When rhombohedral InSc3O6 (No. 148) is calculated with MACE-MPA-0 (machine-learned potential), the elastic constant C44 is 77.29 GPa, the Poisson's ratio (Hill average) is 0.300, the longitudinal speed of sound in a polycrystal is 7.543 km/s, the transverse speed of sound in a polycrystal is 4.031 km/s and the elastic Debye temperature is 580.5 K.
We ran PBE on rock-salt SnSe (Fm-3m) (+2% biaxial strain in the (001) plane, other dimensions held) and found that its energy relative to the unstrained cell is 8.640 meV/atom and its mean in-plane stress, positive in tension is 2.363 GPa.
When hexagonal Y3CF5 (No. 189) is calculated with AM05, the volume is 14.3 Å³ per atom.
We ran GLLB-SC on trigonal HfSiC2 (No. 156) and found that its mean electron mass is 0.83 electron masses.
When cubic SrTiO3 (+1.5% biaxial strain in the (001) plane) is calculated with rigid-ion Morse (force field), the volume is 12.3 Å³ per atom. When unstrained SrTiO3 (Pm-3m) is measured, the volume is 11.85 Å³/atom (diffraction).
When monoclinic Al8As7Sb (No. 6) (-1% biaxial strain in the (001) plane) is calculated with PBEsol (remark: doubtful), the mean electronic relative permittivity is 9.893 and the long-wavelength refractive index (mean over directions) is 3.145.
We ran HSE06@PBE on β-Zn2P2O7 and found that its calculated smallest direct gap is 6.113 eV.
We ran PBE on HfZrO4 (P-4m2) (+2% uniaxial strain along [001]) and found that its mean transverse strain is -0.182 %.
We ran PBEsol on tetragonal CsAuCl3 perovskite (+2.4% uniaxial strain along [001]) (remark: without LO-TO splitting) and found that its top optical phonon is 326 cm⁻¹.
When cubic NiCo2S4 (No. 227) (+1.6% uniaxial strain along [110]) is calculated with r2SCAN, the density of states within about 0.4 eV of the Fermi level is 0.495 states/eV per atom.
We ran PBEsol on 3R-CaSi2 (No. 166) and found that its volume is 21.9 Å³ per atom. In the lab, CaSi2 (P-3m1) shows a volume of 22.25 Å³/atom (diffraction).
When monoclinic MoCrSi2 (No. 4) is calculated with r2SCAN, the density of states within about 0.2 eV of the Fermi level is 0.817 states/eV per atom.
We ran PBE on lithium niobite (LiNbO2) (+1% biaxial strain in the (0001) plane) (remark: without LO-TO splitting) and found that its top optical phonon is 673 cm⁻¹.
When monoclinic W3Ti4MoSi8 (No. 6) is calculated with SevenNet-l3i5 (machine-learned potential) (remark: without LO-TO splitting), the top optical phonon is 462 cm⁻¹.
When hexagonal Ni3CuIn2 (No. 187) (at 6 GPa) is calculated with PBEsol, the volume is 13.2 Å³ per atom.
We ran PET-OMAD-S (machine-learned potential) on tetragonal AuPS4 (No. 82) (remark: doubtful: it relaxed to a cell whose proportions differ from the given one's by over 8%; without LO-TO splitting) and found that its top optical phonon is 507 cm⁻¹.
We ran PBE+D3(BJ) on tetragonal KLi2AsO4 (No. 121) (remark: doubtful) and found that its hole mass (harmonic mean over directions) is 2.850 m_e.
When monoclinic CdNiSeTe (No. 8) is calculated with PBEsol, the mean distance from the Ni site to its 4 nearest neighbours is 2.425 Å.
When Lu4Bi3P (Pm-3m) is calculated with PBEsol, the lowest optical phonon at the zone centre (negative if imaginary) is 20.17 cm⁻¹.
We ran rev-vdW-DF2 on tetragonal Fe5Co2Ni3 (No. 123) (remark: doubtful: it includes the strain energy of another functional's geometry) and found that its energy of formation is 0.00 eV per atom.
We ran LDA on a 2D form of CrCl3 and found that its net moment is 0.75 μB per atom.
We ran PBE on Er2YCo (Pnma) and found that its lattice constant a is 6.920 Å, its lattice constant b is 9.337 Å and its lattice constant c is 6.204 Å.
When trigonal HfZrSn2S8 (No. 156) (-0.8% biaxial strain in the (0001) plane) is calculated with PBE+D3(BJ), the calculated smallest direct gap is 1.515 eV.
We ran PET-OMat-S (machine-learned potential) on orthorhombic Fe3NiB2 (No. 42) (-2% biaxial strain in the (001) plane) and found that its energy relative to the unstrained cell is 9.410 meV/atom and its mean in-plane stress, positive in tension is -8.572 GPa.